Calculated properties

## TiCo2Ga [Fm-3m, no. 225]
HSE12s results
remark: doubtful
magnetic moment: 0.67 μB/atom
measured: saturation moment per atom 0.2 μB (L2_1)

## Mo2InGaO8 [Imm2, no. 44], at a pressure of 5 GPa
DFT (PBEsol) results
magnetic moment: 0.15 μB/atom

## Ba2LaRuO6 [R-3, no. 148], uniaxial [0001] strain of +2%
r2SCAN+SOC results
magnetic moment: 0.30 μB/atom

## Ni4Se [I-42m], on the lattice of Pd4Se
DFT (PBEsol) results
magnetic moment: 0.31 μB/atom

## ScMn2B6 [Immm, no. 71]
r2SCAN meta-GGA results
magnetic moment: 0.31 μB/atom

## Ni2Pd2Cu [Cmcm, no. 63]
HSE06 hybrid DFT results
remark: doubtful: the cell isn't fully relaxed
magnetic moment: 0.40 μB/atom

## UCuP2 [I4/mmm, no. 139], ε_biax = +4.5% in the (001) plane
AM05 results
magnetic moment: 0.34 μB/atom
measured: unstrained UCuP2 (I4/mmm): saturation moment per atom 0.245 μB (single crystal, magnetisation)

## Fe5Pt4Ni [P4/mmm, no. 123], uniaxial [001] strain of +1.5%
rev-vdW-DF2 results
magnetic moment: 1.59 μB/atom

## PtNi3Cu2 [P-3m1]
r2SCAN+rVV10 results
magnetic moment: 0.39 μB/atom

## MnAl2 [P4/mmm], on the lattice of MnGa2
WC results
magnetic moment: 0.41 μB/atom

## CdFeC2O6 [R-3], spins ferromagnetic
WC results
magnetic moment: 0.40 μB/atom

## Co2GaGe [Fm-3m, no. 225], in the unit cell of Co2AlGe
HSE06 hybrid DFT results
magnetic moment: 0.44 μB/atom

## Ni2CoCuIn2 [P3m1, no. 156]
vdW-DF2 results
magnetic moment: 0.10 μB/atom

## Fe3RhPt2 [P3m1], on the lattice of Ru3RhPt2
rMS-RPBEl results
magnetic moment: 1.60 μB/atom

## Nd2NiO4 [I4/mmm, no. 139]
HSE06 hybrid DFT results
magnetic moment: 0.86 μB/atom

## Fe3Ni5 [R-3m]
DFT (PBEsol) results
magnetic moment: 1.33 μB/atom

## C10H24Cu2N4O8 [P-1], at 0.5 GPa
HSE06+D3(BJ) results
remark: not the ground state
magnetic moment: 0.04 μB/atom

## Mn2CrIr2CuGa2 [P-4m2]
DFT (PBEsol) results
remark: doubtful
magnetic moment: 0.59 μB/atom

## UAg2Ge2 [I4/mmm, no. 139]
DFT-LDA results
magnetic moment: 0.52 μB/atom

## OsS2Br12 [C2/m, no. 12], at a pressure of 1 GPa
rVV10 results
magnetic moment: 0.13 μB/atom

## Fe2NiAl3 [P4/mmm, no. 123]
PBEsol+SOC results
magnetic moment: 0.14 μB/atom

## ScTi4Ga5 [P4/mmm]
DFT (PBEsol) results
magnetic moment: 0.04 μB/atom

## RbCrSe2 [C2/c, no. 15]
PBEsol+SOC results
magnetic moment: 0.00 μB/atom

## VMnCo4Ga2 [R3m, no. 160], ordered R3m structure with 25% unlike-atom pairs
r2SCAN meta-GGA results
magnetic moment: 0.86 μB/atom